Calculated properties

CaTiCl6 [R-3]; PET-OMat-S (machine-learned potential); average volume per atom 26.7 Å3/atom
As$_3$Mg$_2$RbZn$_2$ [P$\bar{4}$m2]; GGA-PBEsol; average volume per atom 23.5 Å3/atom
Ti7Bi [I4/mmm], +3% biaxial strain in the (110) plane; GGA-PBEsol; average volume per atom 18.4 Å3/atom
Cd$_2$GeSnSr$_3$ [Imm2]; PET-OMat-S (machine-learned potential); average volume per atom 32.4 Å3/atom
CCrN$_4$Zr$_4$ [I4mm]; SevenNet-l3i5 (machine-learned potential); average volume per atom 12.0 Å3/atom
Al$_2$NiRu [P4/mmm]; MACE-MPA-0 (machine-learned potential); average volume per atom 12.9 Å3/atom
AlO$_3$Si [P$\bar{3}$1m], +1.5% biaxial strain in the (0001) plane; HSE; average volume per atom 11.0 Å3/atom
Au$_4$Ba$_3$CdLi$_3$ [Cm]; GGA-PBEsol (remark: doubtful); average volume per atom 25.3 Å3/atom
pyrite-type palladium difluoride; PET-OMAD-S (machine-learned potential); average volume per atom 12.2 Å3/atom [observed: PdF2 (P42/mnm): volume = 13.87 Å³/atom (diffraction)]
Ga$_4$NbRh$_6$Ti [Cmmm]; r²SCAN; average volume per atom 14.1 Å3/atom
CsCl-type titanium monoaluminide; r²SCAN; average volume per atom 16.0 Å3/atom
potassium tribromide [R$\bar{3}$m]; TM; average volume per atom 45.5 Å3/atom
C16H10HgN4S4 [C2]; MACE-MPA-0+D3(BJ) (machine-learned potential); average volume per atom 12.5 Å3/atom [observed: volume = 12.51 Å³/atom (105 K, diffraction)]
AsAu$_3$Se$_4$ [P$\bar{4}$3m]; r²SCAN; average volume per atom 25.7 Å3/atom
1T-Nb2CS2 [P-3m1], at 0.5 GPa; LDA; average volume per atom 15.1 Å3/atom [observed: Nb2CS2 (P-3m1) at ambient pressure: volume = 15.82 Å³/atom (diffraction)]
Au$_3$Co$_3$In$_2$ [Pm]; MACE-MPA-0 (machine-learned potential); average volume per atom 16.2 Å3/atom
dimolybdenum trisulfide [P2$_1$/m], +1.5% uniaxial strain along [010]; r²SCAN; average volume per atom 16.8 Å3/atom [observed: unstrained Mo2S3 (P21/m): volume = 16.48 Å³/atom (diffraction)]
Cs$_4$IrS$_4$ [C2/m]; r²SCAN (remark: not the ground state); average volume per atom 36.0 Å3/atom
La3Li2Sn2 [Immm], +1.2% biaxial strain in the (001) plane; GGA-PBEsol; average volume per atom 28.6 Å3/atom
BaAu2GeS2Se2 [P21212]; r²SCAN; average volume per atom 26.9 Å3/atom
anatase TiO2 [I41/amd], +1% biaxial strain in the (001) plane; GFN1-xTB (tight binding); average volume per atom 10.2 Å3/atom [observed: unstrained TiO2 (I41/amd): volume = 11.36 Å³/atom (diffraction)]
Al$_2$Ga$_2$N$_3$P [Cm], -1% uniaxial strain along [001]; r²SCAN; average volume per atom 12.9 Å3/atom
naphthalene (C$_{10}$H$_8$); PET-MAD-S 1.6+D3(BJ) (machine-learned potential); average volume per atom 9.3 Å3/atom [observed: volume = 9.50 Å³/atom (80 K, diffraction)]
TaNbN [Cm]; GGA-PBEsol; average volume per atom 13.1 Å3/atom